Within DFT-r2SCAN, La6N4SO (C2/m) is found to have a D_calc of 6.659 g/cm³, a mean nearest-neighbor separation of 2.608 Å, a lattice parameter along the a axis of 19.93 Å, a cell length b of 3.775 Å, a cell parameter along the c axis of 6.565 Å and a β (conventional cell) of 108.8 deg.
Ti2CP (P63/mmc) was studied in DFT-PBEsol, where its V/N equals 12.2 Å³ per atom.
HgRhNiIn (F-43m) was studied in DFT-HSE06, where its lowest optical phonon frequency at Γ (imaginary shown as negative) equals 115.7 1/cm.
Ba4Cd2BiAs3 (Cm, no. 8) was studied in DFT-PBEsol, where its K0 equals 37 GPa.
Pt2Pd3 (I4/mmm, no. 139) (+1.5% (110) biaxial strain) was studied in DFT-PBEsol, where its V/N equals 14.8 Å³ per atom.
BaCu2SiSe2Te2 (C2) was studied in TASK, where its electron effective mass m* equals 0.50 m_e.
Ta2Hf2Ru (I4/mmm, no. 139) was studied in DFT-PBEsol (remark: without LO-TO splitting), where its highest-frequency Γ mode without LO–TO splitting equals 188 1/cm.
Within r²SCAN+rVV10, BiSeBr (P6_3mc, no. 186) is found to have a V/N of 31.6 Å³ per atom.
CuSn (P2_1/m, no. 11) was studied in DFT-r2SCAN (remark: without LO-TO splitting), where its highest-frequency Γ mode without LO–TO splitting equals 198 1/cm.
Sc4La3BiO12 (P1) was studied in DFT-r2SCAN, where its total (electronic + ionic) dielectric constant equals 46.3.
La2YTi (Pmmm, no. 47) (fixed La2YSc cell) was studied in DFT-PBEsol (remark: doubtful: it relaxed to a cell whose proportions differ from the given one's by over 8%), where its theoretical band gap equals 0.00 eV.
Measurements on unstrained Ta2C (P-3m1) find a volume of 13.77 Å³/atom (293 K, diffraction). α-Ta2C (+0.8% (11-20) biaxial strain) was studied in SCAN+rVV10, where its V/N equals 13.7 Å³ per atom.